DFT results

Within r²SCAN+rVV10, Ag3AlP2 (space group Pm) is found to have a volume of 18.5 Å³ per atom.

Zn$_{3}$TeSe$_{2}$ (space group P3m1) was studied in r²SCAN+rVV10, where its volume equals 24.3 Å³ per atom.

Within r²SCAN, SnSi$_{6}$ (space group C2/m) is found to have a volume of 21.8 Å³ per atom.

potassium dysprosium fluoride (K3DyF6) (space group P-62m) was studied in r²SCAN, where its volume equals 24.5 Å³ per atom.

Within r²SCAN, Na$_{3}$Zr$_{2}$ClO$_{6}$ (space group Cm) is found to have a volume of 14.6 Å³ per atom.

Gd$_{3}$O$_{4}$ (space group C2/m) was studied in r²SCAN+rVV10, where its volume equals 15.5 Å³ per atom.

La$_{12}$V$_{6}$Sn (space group R$\bar{3}$) (no spin) was studied in r²SCAN, where its volume equals 29.5 Å³ per atom.

MnNbMo$_{6}$S$_{16}$ (space group P$\bar{6}$m2) was studied in r²SCAN, where its volume equals 18.8 Å³ per atom.

Within r²SCAN+rVV10, SnS$_{3}$ (space group P2$_{1}$2$_{1}$2) is found to have a volume of 23.3 Å³ per atom.

In the lab, Mn3WO6 (R-3) shows a volume of 11.96 Å³/atom (diffraction). Within r²SCAN+U, Mn$_{3}$WO$_{6}$ (space group R$\bar{3}$) is found to have a volume of 11.9 Å³ per atom.

Within r²SCAN+rVV10, ScWAs3 (space group P1) is found to have a volume of 18.6 Å³ per atom.

Zn$_{3}$SnSe$_{5}$ (space group C222$_{1}$) was studied in r²SCAN+rVV10, where its volume equals 24.6 Å³ per atom.